Computed values

Calculations on the Au-Ag-In-Sn compound AuAg9InSn (space group P4mm) ([001] axis strained by +2%, remaining dimensions unchanged) with r2SCAN yield a mean distance to the nearest neighbour of 2.945 Å, a shortest distance from Sn to its first shell of neighbours of 2.981 Å and a longest distance from Sn to its first shell of neighbours of 3.021 Å. With PBE, we obtain for CaFe2P2 (space group I4/mmm) a density of states within about 0.2 eV of the Fermi level of 0.428 states/eV per atom. With LDA, we obtain for V (space group Im-3m) a bulk modulus of 210 GPa. Measurements on it find a bulk modulus of 162 GPa. Calculations on full-Heusler FeCo2Si with LDA (remark: doubtful) yield a lowest optical phonon at the zone centre (negative if imaginary) of 194.3 cm⁻¹. With HSE06, we obtain for the potassium tantalum niobium oxide K2TaNbO6 (space group P4/mmm) a computed band gap of 2.88 eV. In experiments on KTa0.5Nb0.5O3 (alloy), the band gap is 3.6 eV. With PBE, we obtain for Al2PAs (space group R3m) (under uniaxial strain of -0.5% in the [1-100] direction) a computed smallest direct gap of 2.197 eV. Calculations on willemite-II Si3N4 (space group I-43d) (at 4 GPa) with SevenNet-l3i5 (machine-learned potential) yield a volume of 9.6 Å³ per atom. Measurements on Si3N4 (P63/m) at ambient pressure find a volume of 10.39 Å³/atom (150 K, diffraction). Calculations on Ni2Pd2GeSi (space group P-6m2) with PET-OMat-S (machine-learned potential) yield a formation energy of -0.30 eV per atom. With GW (G0W0@PBE), we obtain for ZnNaHCl2 (space group Pmmm) a computed band gap of 4.10 eV. With PET-OMat-S (machine-learned potential), we obtain for HfWTe8 (space group P422) a formation energy of -0.24 eV per atom. Calculations on bayerite (H3AlO3) ((100) plane strained biaxially by -3%) with PBE+D3(BJ) yield an electron effective mass of 0.44 electron masses. Calculations on the zirconium titanium nitride ZrTiN2 (space group R-3m) ((0001) plane strained biaxially by -2.4%) with PBE yield a lattice constant a of 3.064 Å, a lattice constant c of 15.60 Å, a density of 6.560 g/cm³, a mean distance to the nearest neighbour of 2.168 Å, a shortest distance from Zr to its first shell of neighbours of 2.256 Å and a longest distance from Zr to its first shell of neighbours of 2.256 Å. With r2SCAN, we obtain for ZnGeAs2 (space group R3m) (+1.8% shear strain between [1-100] and [0001]) (remark: doubtful: the k-mesh, or the interpolation on it, may be too coarse) a density of states within about 0.2 eV of the Fermi level of 0.126 states/eV per atom. Calculations on SeS2 (space group C2) (P1 atomic arrangement with 33% mixed pairs) with PET-OMAD-S+D3(BJ) (machine-learned potential) (remark: doubtful: it relaxed to a cell whose proportions differ from the given one's by over 8%) yield an energy relative to the C2 order with 67% unlike pairs of -11.97 meV/atom. With PET-OMAD-S (machine-learned potential), we obtain for the titanium germanide TiGe2 (space group Immm) a volume of 15.6 Å³ per atom. In experiments on TiGe2 (Fddd), the volume is 15.97 Å³/atom (diffraction). Calculations on the magnesium tin phosphide MgSnP2 (space group Ima2) with PBE yield a volume of 31.0 Å³ per atom. Calculations on the tantalum molybdenum selenide TaMoSe4 (space group Cm) ((100) plane strained biaxially by -1%) with PBE+D3(BJ) yield a computed band gap of 0.00 eV. Calculations on RbKLa2Te4 (space group C2/m) with PET-OMat-S+D3(BJ) (machine-learned potential) yield a volume of 38.7 Å³ per atom. Calculations on the gallium niobium oxide GaNbO4 (space group Cmmm) with MACE-MPA-0 (machine-learned potential) yield a shear modulus (Hill average) of 81.52 GPa and a Young's modulus (Hill average) of 211.5 GPa. With PBE+D3(BJ), we obtain for NbW3S8 (space group Pmm2) (+1% biaxial strain in the (010) plane) a longest distance from S to its first shell of neighbours of 2.460 Å and a strain normal to the (010) plane of -0.259 %. With PBE, we obtain for Ge8SSe7 (space group Pm) an electron effective mass of 0.22 electron masses. Calculations on the strontium calcium titanium oxide SrCaTi2O6 (space group I-42m) (strained +4.5% in shear between [100] and [001]) with r²SCAN+D3(BJ) yield an energy relative to the unstrained cell of 6.624 meV/atom and a shear stress of 4.896 GPa. Calculations on the scandium gallium aluminum nitride Sc2GaAl2N5 (space group C2/m) with rev-vdW-DF2 yield a formation energy of -1.42 eV per atom. Calculations on the sodium chromium arsenide Na8CrAs4 (space group Fd-3m) with PBE yield a largest spin moment on one atom of 2.290 μB.